Calculated properties

Ba₂FeNbO₆ (barium ferroniobate) in P4/mmm, relaxed from orthorhombic Amm2 / SCAN (remark: doubtful: it includes the strain energy of another functional's geometry) / ΔEf -2.90 eV/atom
Nb₅MoC₃B₃ in P3m1 / PET-MAD-S 1.6 (machine-learned potential) / ΔEf -0.54 eV/atom
MgZn₅O₆ in P31m, -0.75% (0001) biaxial strain / optB88-vdW / electron effective mass m* 0.19 m_e
NbP (niobium monophosphide) in I4₁md / MACE-MPA-0 (machine-learned potential) / arithmetic mean of the Voigt and Reuss shear moduli 109.0 GPa / E_Hill 277.0 GPa / elastic constant C11 365.0 GPa / elastic constant C12 145.9 GPa / elastic constant C13 127.8 GPa / elastic constant C33 295.5 GPa; vs measured: C11 350 GPa (tetragonal non-centrosymmetric, single crystal, 77 K, ultrasound pulse-echo), C33 270 GPa (tetragonal non-centrosymmetric, single crystal, 77 K, ultrasound pulse-echo)